Crystal & Symmetry & measured & Method & Remark & Formation energy [eV per atom] \\
\hline
P2 Y1 Zr1 & P4/mmm & - & HSE06 & doubtful: it includes the strain energy of another functional's geometry & -1.64 \\
Br1 Na1 & P4$_{2}$/mnm & Br1 Na1 (Fm-3m): formation enthalpy -361 kJ/mol (compiled standard enthalpy) & PBEsol & - & -1.58 \\
ordered SrSe$_{0.75}$Te$_{0.25}$ & I4/mmm & - & r2SCAN & - & -2.27 \\
Nb2 Pt1 & P4/nmm & - & MS-PBEl & - & -0.42 \\
Cs4 Hg1 P2 & R$\bar{3}$m & - & r2SCAN & - & -0.48 \\
Ag3 Ca1 Ga2 & P6/mmm & - & PET-OMat-S (machine-learned potential) & - & -0.25 \\
HfSi & Fm-3m & HfSi (Pnma): formation enthalpy -34 kcal/mol (298 K, listed as formation energy) & vdW-DF3-opt2 & doubtful: it includes the strain energy of another functional's geometry & -0.56 \\
Ge4S2SeTe & Cm & - & r2SCAN & doubtful: it relaxed to a cell whose proportions differ from the given one's by over 8% & -0.13 \\